First-principles data

Calculations on LaOs4Sb12 in Im-3 (at 2 GPa) with PBE yield a volume of 24.2 Å³ per atom.
With r2SCAN+SOC, we obtain for L12 InLa3 a volume of 32.7 Å³ per atom. As measured, InLa3 (Pm-3m) has a volume of 32.88 Å³/atom (diffraction).
Calculations on lead fluorosilicate in R-3 ((10-10) plane strained biaxially by -0.5%) with LDA yield a calculated smallest direct gap of 5.656 eV.
Calculations on SnSi7 in Pm with LDA (remark: doubtful: it includes the strain energy of another functional's geometry) yield a formation energy of 0.07 eV per atom.
Calculations on CoPtSi2 in Pmn2_1 with WC yield a volume of 13.3 Å³ per atom.
With rSCAN, we obtain for SnRu2BaO6 in P4/mmm (at a pressure of 8 GPa) (remark: doubtful: the k-mesh, or the interpolation on it, may be too coarse) a density of states within about 0.2 eV of the Fermi level of 0.694 states/eV per atom.
With PW91+SOC, we obtain for Mo in Im-3m a density of states within about 0.2 eV of the Fermi level of 0.625 states/eV per atom and a mean Fermi velocity of 7.864 10⁵ m/s.
Calculations on BiV4NaO8 in R3m with SevenNet-0 (machine-learned potential) (remark: doubtful: it relaxed to a cell whose proportions differ from the given one's by over 8%) yield a bulk modulus of 131 GPa.